At the PET-OMat-S (machine-learned potential) level, rhombohedral lanthanum iron oxide (uniaxial [0001] strain of -1%) shows a volume of 12.4 Å³ per atom. As measured, unstrained LaFeO3 (Pnma) has a volume of 12.11 Å³/atom (diffraction).